DFT-PBEsol predicts that tetragonal intermetallic Ca<sub>3</sub>ScAu<sub>4</sub> (space group P4/mmm) (biaxially strained by -4.5% in the (001) plane) has a volume of 20.9 A^3/atom. AM05+U gives BaNiO3 (space group Pm-3m) (remark: doubtful) a volume of 12.0 A^3/atom. Measurements on BaNiO3 (P63mc) find a volume of 13.20 Å³/atom (diffraction). EAM (force field) gives orthorhombic intermetallic Ag<sub>2</sub>Al (space group Pmmn) a volume of 16.8 A^3/atom. r²SCAN+D3(BJ) predicts that C26H16O2 (space group P21/c) (at 1 GPa) has a volume of 8.9 A^3/atom. When C26H16O2 (P21/c) at ambient pressure is measured, the volume is 10.26 Å³/atom (296 K, diffraction). DFT (LDA) predicts that tetragonal intermetallic FePtPdNi<sub>5</sub> (space group P4/mmm) has a volume of 11.4 A^3/atom. MACE-MPA-0 (machine-learned potential) gives orthorhombic intermetallic WCo<sub>5</sub> (space group Cmmm) (biaxially strained by -1.2% in the (001) plane) a volume of 11.2 A^3/atom. r²SCAN+rVV10 gives Co2Ga2Se5 (space group P-3m1) a volume of 20.5 A^3/atom. r²SCAN+rVV10 gives monoclinic digallium tetrachloride (GaCl<sub>2</sub>) (space group Cm) a volume of 27.5 A^3/atom. Experimentally, GaCl2 (Pnna) has a volume of 27.92 Å³/atom (diffraction). DFT-PBEsol predicts that hexagonal Ag<sub>3</sub>Ca<sub>3</sub>As<sub>2</sub>Sb (space group P-62m) has a volume of 21.6 A^3/atom. DFT-PBEsol predicts that rhombohedral MoTiCN (space group R3m) has a volume of 9.8 A^3/atom. DFT-r2SCAN predicts that tetragonal intermetallic Y<sub>2</sub>PdMn<sub>3</sub>In<sub>4</sub> (space group P-4m2) has a volume of 22.2 A^3/atom. PET-OMat-S (machine-learned potential) predicts that Rb2K2ZnP2 (space group R-3m) has a volume of 37.2 A^3/atom. EAM (force field) predicts that tetragonal intermetallic Fe<sub>3</sub>Co<sub>3</sub>Ni (space group I4mm) has a volume of 11.3 A^3/atom. DFT (LDA) gives wurtzite cadmium(II) telluride a volume of 32.6 A^3/atom. Experimentally, CdTe (F-43m) has a volume of 34.01 Å³/atom (diffraction). DFT-r2SCAN gives rhombohedral Zr<sub>7</sub>HfC<sub>4</sub>P (space group R3m) a volume of 17.2 A^3/atom. DFT-HSE06 gives trigonal Ga<sub>2</sub>In<sub>4</sub>P<sub>5</sub>As (space group P3m1) (+1.5% uniaxial deformation along [1-100]) a volume of 24.5 A^3/atom.